First-principles data

TaSnS2 (P63/mmc) was studied in HSE06, where its calculated bandgap energy equals 0.0 eV. Measurements on it find a band gap of 0 eV (a metal, no gap).

Mo2RuIrO8 (Cmmm) was studied in SevenNet-0 (machine-learned potential) (remark: doubtful: it relaxed to a cell whose proportions differ from the given one's by over 8%; without LO-TO splitting), where its ω_max(Γ) equals 646 cm^-1.

NbTaNa2O6 (P4/mmm, No. 123) was studied in PBEsol (remark: doubtful), where its hole effective mass (harmonic mean over directions) equals 1.642 m0.

GaAlIn2As4 (Pm, No. 6) was studied in PBEsol, where its volume per atom equals 25 Å3/atom.

Within PBEsol, Cu2ZnO4 (I41/a) (+0.5% biaxial strain in the (110) plane) is found to have a c-axis lattice parameter of 8.100 Å, a ρ_calc of 5.963 g cm⁻³, an average nearest-neighbor distance of 1.869 Å, a minimum first-shell coordination distance d_min of Cu of 1.850 Å, a first-shell Cu bond distance (max.) of 1.858 Å and a strain component in the direction normal to (110) of -0.751 %.

hcp platinum was studied in PBEsol, where its volume per atom equals 15 Å3/atom. When Pt (Fm-3m) is measured, the volume is 15.09 Å³/atom (diffraction).

Within PBE, Ge2N2O (Cmc2_1, No. 36) is found to have a volume per atom of 14 Å3/atom. In the lab, it shows a volume of 13.68 Å³/atom (diffraction).

Within CHGNet 0.3.0 (machine-learned potential), Cd2Hf (Fd-3m, No. 227) (at the lattice parameters of HfZn2) is found to have a Hill shear modulus of 92.97 GPa, an E_Hill of 248.4 GPa, a C11 of 343.6 GPa, a C12 of 206.5 GPa, a C44 of 114.1 GPa and a polycrystalline Poisson's ratio ν (Hill average) of 0.336.

CSi3 (P-4m2, No. 115) was studied in PET-OMat-S (machine-learned potential), where its volume per atom equals 15 Å3/atom.

hafnium zirconate (C2/m, No. 12) was studied in PBE, where its ρ_calc equals 6.391 g cm⁻³, its average nearest-neighbor distance equals 2.076 Å, its unit-cell parameter a equals 11.43 Å, its cell length b equals 4.025 Å, its c-axis lattice parameter equals 8.051 Å and its β angle of the conventional unit cell equals 110.6 degrees.

CdZnC2O6 (R-3, No. 148) was studied in PBEsol, where its E_form equals -1.5 eV per atom.

Sn2SSe (Pmm2, No. 25) (uniaxial strain ε = -1.5% along [001]) was studied in PBE, where its first-shell Sn bond distance (max.) equals 3.207 Å and its strain averaged over the two transverse directions equals 0.371 %.

Ta3NbO10 (Pm) was studied in PBEsol (remark: doubtful), where its CBM effective mass equals 0.44 m0.

GaInBN3 (P3m1) was studied in PBE, where its CBM effective mass equals 0.17 m0.

Within PBEsol+D3, Cd2SSe (P-6m2) (remark: without LO-TO splitting) is found to have an ω_max(Γ) of 223 cm^-1.

Within mBJ, CdZnMg4O6 (Pm, No. 6) (under biaxial strain of +1% in the (001) plane) (remark: doubtful) is found to have a hole effective mass (harmonic mean over directions) of 1.868 m0.

Within PW91, a 2D sheet of CdGeI4 is found to have an IP of 5.9 eV.

TiSi3O8 (R-3m) (R3m order with 12% unlike pairs) was studied in PBE0 (remark: doubtful: it includes the strain energy of another functional's geometry), where its energy measured from that of the R3m ordering with an unlike-pair fraction of 50% equals 16.86 meV per atom.

SnZn2SiO6 (R3, No. 146) (under biaxial strain of +3% in the (11-20) plane) was studied in r2SCAN, where its c-axis lattice parameter equals 13.66 Å, its ρ_calc equals 6.082 g cm⁻³, its average nearest-neighbor distance equals 1.875 Å, its minimum first-shell coordination distance d_min of Sn equals 2.036 Å, its first-shell Sn bond distance (max.) equals 2.178 Å and its strain component in the direction normal to (11-20) equals -2.266 %.

Within PET-OMAD-S (machine-learned potential), ZnMgTe2 (R3m, No. 160) is found to have a wavenumber of the lowest-lying optical phonon at the Brillouin zone centre (negative if imaginary) of 38.40 cm^-1.

Mg3ZnS4 (Pm-3m) was studied in r²SCAN0 (remark: doubtful: the step to a band edge, which was taken from another method's bands, may not hold here), where its calculated bandgap energy equals 2.2 eV.

Within SevenNet-0 (machine-learned potential), Al2FeLa3O9 (P4/mmm, No. 123) is found to have a C44 of 100.5 GPa, a polycrystalline Poisson's ratio ν (Hill average) of 0.271, a polycrystalline longitudinal elastic wave velocity v_l of 6.958 km s⁻¹, a polycrystalline transverse sound velocity of 3.900 km s⁻¹ and a Debye temperature derived from elastic moduli of 572.8 K.

Within rev-vdW-DF2, Mo3TiS8 (P-6m2, No. 187) is found to have a volume per atom of 18 Å3/atom.

Within LDA, 2H-elemental silicon (under biaxial strain of +4.5% in the (0001) plane) is found to have a volume per atom of 21 Å3/atom. Experiment gives unstrained Si (Fd-3m) a volume of 20.02 Å³/atom (diffraction).

Within rev-vdW-DF2, WMoTe4 (P-3m1) is found to have an E_form of -0.1 eV per atom.

A 2D sheet of In4TeSe2S was studied in r2SCAN, where its CBM effective mass equals 0.24 m0.

C14 Mn2Ti (under biaxial strain of -1.2% in the (0001) plane) was studied in PBE, where its volume per atom equals 13 Å3/atom. As measured, unstrained Mn2Ti (P63/mmc) has a volume of 13.38 Å³/atom (diffraction).

GaInO3 (R-3, No. 148) (under biaxial strain of +0.5% in the (0001) plane) was studied in r2SCAN, where its CBM effective mass equals 0.21 m0.

Within SevenNet-0 (machine-learned potential), ZrAl2BaO6 (R32, No. 155) is found to have an E_form of -2.9 eV per atom.

Within PBE, CoAg (P-6m2) (spins ferromagnetic) is found to have an E_form of 0.4 eV per atom.

A sheet of Mo4Se7S was studied in PBE (remark: doubtful), where its EA equals 3.9 eV.

Within LDA, AgCaAs (P6_3/mmc, No. 194) (remark: doubtful: it includes the strain energy of another functional's geometry) is found to have an E_form of -0.8 eV per atom.